Computed values

| Formula | Space group | System | Method | Result | experiment |
|---|---|---|---|---|---|
| (001)-oriented HfGe2Se2 surface | P4/nmm | - | r²SCAN+rVV10 | E_surf 0.2 J/m2 | - |
| ordered ScSb0.5As0.5 | P4/nmm | - | r2SCAN meta-GGA | magnetic moment 0.0 μ_B/atom | - |
| (210)-oriented CsNbTeO6 surface | P4122 | - | r2SCAN meta-GGA | E_surf 1.0 J/m2 | - |
| (011)-oriented GaAl2Sb3 surface | Pmn21 | - | r²SCAN+rVV10 | E_surf 0.8 J/m2 | - |
| V13O16 | I-42m | - | r²SCAN+U | G-modulus 67 GPa; Young's modulus 180 GPa | - |
| Al4V2O9 | P-3c1 | - | r²SCAN+U | E_f -3.1 eV per atom | - |
| (110)-oriented SrLaAlTiO6 surface | P4mm | - | r2SCAN meta-GGA | VBM depth below vacuum 6.4 eV | - |
| (112)-oriented Ho2Pt surface | Pnma | - | DFT (PBEsol) | WF 3.5 eV | - |
| Cs3Mg3CH3Br8 | Ama2 | - | derived from HSE06, and from the study of self-trapping (r²SCAN+rVV10, with the carrier's self-interaction removed), with any spin-orbit correction | calculated separation of the self-trapped hole level from the CBM (any SOC correction included in the gap) 2.32 eV | - |
| Ca2MoTeO8 | P2 | neutral oxygen monovacancy (V_O) | r2SCAN meta-GGA | change in total cell magnetization due to one vacancy 0.00 μ_B | - |
| NaNiP2 | C2/c | - | r2SCAN meta-GGA | calculated minimum direct band gap 0.97 eV | - |
| beryllium tungstate | P3121 | - | r2SCAN meta-GGA | E_f -2.5 eV per atom | - |
| (510)-oriented La3CoC4 surface | C2/m | no spin | r²SCAN+rVV10 | E_surf 1.2 J/m2 | - |
| ZrMnGe | I4/mmm | - | r2SCAN meta-GGA | volume per atom 17 Å³ per atom | - |
| Ti3NbTc4 | I4/mmm | (314) surface | r2SCAN meta-GGA | E_surf 2.9 J/m2 | - |
| TiGeO4 | Cmmm | - | HSE06 hybrid DFT | calculated energy band gap 2.9 eV | - |
| CuBS2 | P21 | - | HSE06 hybrid DFT | calculated minimum direct band gap 3.22 eV | CuBS2 (I-42d): band gap 3.61 eV (powder, UV-Vis diffuse reflectance) |
| Zn3Ta2O8 | C2/c | - | DD-RSH-CAM with spin-orbit coupling | calculated minimum direct energy gap less the fundamental gap with the dielectric-dependent range-separated hybrid DD-RSH-CAM 0.00 eV | - |
| (114)-oriented Ti3Ga surface | I4/mmm | - | r2SCAN meta-GGA | E_surf 2.1 J/m2 | - |
| C49 TiSi2 | Cmcm | (010) surface, slab: large | learned potential, on a structure that it relaxed and DFT didn't | MLIP adsorption energy of H (MLIP-relaxed structure, no DFT relaxation) -0.02 eV; MLIP adsorption energy of N (MLIP-relaxed structure, no DFT relaxation) -1.07 eV; ΔΔE_ads(H − N) with both relaxation and energies from a machine-learning interatomic potential and no DFT relaxation 1.06 eV | - |
| Sc2GeS4 | P21/m | - | r²SCAN+rVV10 | density 3.26 g/cm3; energy relative to the most stable decomposition products 76 meV per atom; E_coh 5.13 eV per atom | - |
| Cu2SiS3 | Cmc21 | - | the study of doping limits (r²SCAN, against HSE06's band edges) | n-type dopability limit below the conduction-band minimum (CBM) 1.15 eV; EF − EV at the p-type doping limit -0.44 eV | - |
| TlY8Mn7O24 | P-1 | - | r²SCAN+U | volume per atom 12 Å³ per atom | - |
| Ti5O(AsO4)6 | P-31c | - | HSE06 hybrid DFT | volume per atom 16 Å³ per atom | - |
| Ba7LaMnNb15O48 | P1 | - | r2SCAN meta-GGA | G-modulus 54 GPa; Young's modulus 137 GPa | - |
| SiOS3 | R-3 | - | r²SCAN+rVV10 | E_f -1.1 eV per atom | - |
| In8Ga7Al16IrO48 | P2 | - | HSE06 hybrid DFT | magnetic moment 0.0 μ_B/atom | - |
| WReON3H2 | Pm | - | r²SCAN+rVV10 | magnetic moment 0.0 μ_B/atom | - |
| La2IrO6 | P21/c | (10-2) surface | r2SCAN meta-GGA | E_surf 0.7 J/m2 | - |
| CuTaWO6 | P-421m | - | HSE06 hybrid DFT | volume per atom 12 Å³ per atom | - |
| KLaMg4Zn12N12 | P312 | - | r²SCANh | magnetic moment 0.0 μ_B/atom | - |
| ordered In0.5Ga1.5O3 | P-1 | - | HSE06 hybrid DFT | calculated energy band gap 3.7 eV | In0.5Ga1.5O3 (alloy): band gap 4.55 eV (PLD film) |